Compound & Symmetry & System & Theory & Remark & Result & experiment \\
\hline
orthorhombic Si2GeO6 & C222 & biaxially strained by -2% in the (001) plane & HSE06@PBE & - & theoretical smallest direct gap 6.706 eV & - \\
InSe & - & free-standing 2D crystal, uniaxially strained in-plane by -1.2%, normal to a shortest lattice vector & PBE & - & mean electron mass 0.18 m_e & - \\
trigonal W2NbC3 & P-3m1 & - & r2SCAN & - & density of states at the Fermi level 0.406 states/eV per atom & - \\
rhombohedral In4PAs3 & R3m & - & LDA & doubtful: it includes the strain energy of another functional's geometry & energy of formation -0.19 eV/atom & - \\
tetragonal Fe6CoNi5 & P4/mmm & biaxially strained by +2% in the (001) plane & PBEsol & - & net moment 1.68 μB/atom & - \\
trigonal Ta5VC6 & P-3m1 & uniaxial strain ε = +3% along [11-20] & PBE & - & mean transverse strain -0.713 % & - \\
orthorhombic Li2MnInF7 & Imma & - & r2SCAN & - & theoretical gap between filled and empty bands at the mesh's k-points, which can be wider than the band gap (0 if under 0.1 eV) 1.82 eV & - \\
Hf3NbN4 & P2/m & - & PBE & - & density of states within about 0.4 eV of the Fermi level 0.347 states/eV per atom; energy relative to the C2/m order with 42% unlike pairs 12.41 meV/atom & - \\
orthorhombic VTiSi2 & Pmmm & lattice fixed to that of HfTiSi2 & PBE & - & theoretical band gap 0.00 eV & - \\
orthorhombic Pb3TiZr2O9 & Cmmm & - & WC & - & energy of formation -2.54 eV/atom & - \\
trigonal Ge5Si2C & P3m1 & - & PET-OMat-S (machine-learned potential) & - & volume 19.9 Å³/atom & - \\
ZrGeO4 & Cmmm & - & PBEsol & - & longest distance from Zr to its first shell of neighbours 2.113 Å & - \\
In3GaSb4 & Pm & - & PBEsol+D3(BJ) & doubtful: it includes the strain energy of another functional's geometry & energy of formation 0.04 eV/atom & - \\
trigonal CdZnSe2 & P3m1 & - & SCAN & - & theoretical smallest direct gap 1.104 eV & CdZnSe2 (alloy, F-43m): band gap 2.1 eV (experimental value quoted from Adachi's 2009 compilation) \\
monoclinic InGa5N6 & Cm & uniaxial strain ε = +1% along [100] & PBEsol & - & lattice constant a 12.08 Å; lattice constant b 3.227 Å; lattice constant c 7.694 Å; density 6.288 g/cm³; mean distance to the nearest neighbour 1.960 Å; shortest distance from Ga to its first shell of neighbours 1.923 Å & - \\
tetragonal BeAu2 & I4/mmm & - & PBE & - & lowest optical phonon at the zone centre (negative if imaginary) 48.24 cm⁻¹ & - \\